Calculated properties

[HSE06] intermetallic Nb2MoZn [No. 123], -1.5% uniaxial strain along [110]: calculated bandgap = 0.00 eV
[HSE06] intermetallic CoAuSn4 [No. 123]: near-Fermi-level density of states (DOS, window half-width ≈ 0.4 eV) = 0.425 states/eV per atom
[rev-vdW-DF2] Ti3WC3N [No. 160]: near-Fermi-level density of states (DOS, window half-width ≈ 0.2 eV) = 0.361 states/eV per atom
[PBEsol] intermetallic TaNbMoRh [No. 216]: ρ(300 K) = 36.8 μΩ·cm
[PBEsol] BeCd2ZnTe4 (beryllium cadmium zinc telluride) [No. 160]: B0 = 46 GPa
[SevenNet-0 (machine-learned potential)] ordered Ba0.5Sr1.5Zn [No. 99]: B0 = 16 GPa
[r2SCAN] intermetallic NiPtCu2 [No. 12]: magnetic moment = 0.10 μB/atom
[LAK] Si5CGe4 [No. 119] (remark: doubtful: the gap is so narrow that the bands may be crossed or inverted): calculated lowest direct bandgap = 0.099 eV
[PET-MAD-S 1.6 (machine-learned potential)] Pb3SnS2Se2 [Cmmm], at 4 GPa: lowest optical phonon frequency at Γ (imaginary shown as negative) = -70.80 cm⁻¹
[optB88-vdW] intermetallic TaPd5 [No. 65], +2.4% biaxial strain in the (010) plane: calculated bandgap = 0.00 eV
[LDA] ordered Hf0.5Zr0.5Zn [No. 99]: near-Fermi-level density of states (DOS, window half-width ≈ 0.2 eV) = 0.698 states/eV per atom, mean magnitude of the group velocity on the Fermi surface = 3.571 10⁵ m/s
[SCAN] intermetallic Ti3Ru4Cu [No. 166]: formation energy from the elements = -0.57 eV atom⁻¹
[LDA] Al4N2PAs [Pmm2]: mean atomic volume = 14.9 A^3/atom
[DD-r²SCANH] GeBi4Te7 [No. 164], -0.8% uniaxial strain along [11-20]: calculated lowest direct bandgap = 0.915 eV; vs measured: unstrained GeBi4Te7 (layered, alternating Bi2Te3 quintuple and GeBi2Te4 septuple layers, PbBi4Te7 type, P-3m1): band gap = 0.17 eV (single crystal, 23 K, ARPES)
[HSE06] Au2HgSiS3Te [No. 8]: calculated lowest direct bandgap = 1.168 eV
[optB88-vdW] intermetallic MgCdIn [No. 216]: near-Fermi-level density of states (DOS, window half-width ≈ 0.4 eV) = 0.381 states/eV per atom